{"formula": "rhombohedral cesium germanium bromide", "sg": "R3m, rhombohedral", "xc": "PBE0", "calculated smallest direct gap [eV]": 2.87}
{"formula": "MgCu2-type TmPt2", "lab value": "volume = 17.97 Å³/atom (diffraction)", "xc": "OFR2", "cell volume per atom [Å³/atom]": 17.9}
{"formula": "rock-salt potassium bromide", "case": "geometry: r2SCAN-rVV10", "lab value": "band gap = 7.4 eV", "xc": "QSGW", "calculated smallest direct gap [eV]": 8.60}
{"formula": "magnesium metasilicate ilmenite", "lab value": "volume = 8.75 Å³/atom (diffraction)", "xc": "HSE", "cell volume per atom [Å³/atom]": 8.7}